First-principles data

formula & space group & case & method & theoretical band gap [eV] & experiment \\
\hline
SrCuGe(110) surface & I4$_{1}$md, tetragonal & 7.6 Å thick layer & r2SCAN & 0.00 & - \\
Zr$_{2}$CrTiMn$_{2}$ & Cmcm, orthorhombic & - & HSE06 & 0.00 & - \\
Sc2InN & - & (10-10) film, about 14 Å thick (on the ordered crystal's own axes), with Ga for the outermost In & HISS & 0.00 & - \\
Ba$_{4}$N$_{2}$ClI & C2/m, monoclinic & - & r2SCAN & 1.30 & - \\
Hf$_{3}$V & Fm-3m, cubic & - & PBEsol+DMFT & 0.00 & - \\
BeCdSe2 & Pmc21 & (010) surface, 20.9 Å film & PBEsol+D3 & 1.59 & - \\
Ag2Sn2SiGe3Te8 & C2/m & - & r2SCAN & 0.00 & - \\
Ba$_{3}$ZnN$_{2}$O & P4/mmm, tetragonal & - & LDA & 0.29 & - \\
YScRuAg(110) surface & P4mm, tetragonal & 4.7 Å thick layer & optB88-vdW & 0.00 & - \\
VMo4 & R-3m & - & HSE06 & 0.00 & - \\
Al$_{2}$InGaSe$_{2}$S$_{2}$ & Cm, monoclinic & - & TPSSh & 2.22 & - \\
Cs2Li3At5 & C2/m & (010) surface, 9.6 Å film & HSE06 & 3.89 & - \\
Zr$_{2}$TiNb$_{2}$N$_{5}$(110) surface & I4mm, tetragonal & 4.4 Å thick layer & HSE06 & 0.00 & - \\
Sc2ZnAl3 & P63/mmc & (10-10) surface, 4.6 Å film & HISS & 0.00 & - \\
TiTa$_{2}$Nb$_{2}$ & C2/m, monoclinic & - & r2SCAN & 0.00 & - \\
ceria (CeO2) & Fm-3m & (111) surface, 12.5 Å film & HSEsol & 3.54 & bulk CeO2 (Fm-3m): band gap = 3.2 eV (approximate value) \\
Hg2SeTe & Pmn21 & (010) surface, 9.0 Å film & HSE12s & 1.21 & - \\
Sr$_{2}$SbAsO$_{6}$ & C2/m, monoclinic & - & HSE12s & 1.90 & - \\
Sc$_{3}$P$_{2}$(010) surface & Pnma, orthorhombic & 5.6 Å thick layer & WC & 0.00 & - \\
TaAu$_{5}$ & - & (10-10) surface slab, t$_{film}$ ≈ 13 Å, surface ∥ parent {11-20}_hex, Hg replacing the outermost Au & rMS-RPBEl & 0.00 & - \\
VB(001) surface & Pnma, orthorhombic & 6.4 Å thick layer & r2SCAN & 0.00 & bulk VB (Cmcm): band gap = 0 eV (metallic, no gap) \\
Ta5Rh4Pt & P4/mmm & (101) surface, 11.2 Å film & HSE06 & 0.00 & - \\
IrRu$_{4}$Ni$_{3}$ & P2/m, monoclinic & - & HSE06 & 0.00 & - \\
Ga$_{2}$Te$_{5}$ & Cmc2$_{1}$, orthorhombic & - & r²SCAN+D3(BJ) & 0.94 & Ga2Te5 (I4/m): smallest direct gap = 1.36 eV (film, optical absorption corrected for scattering) \\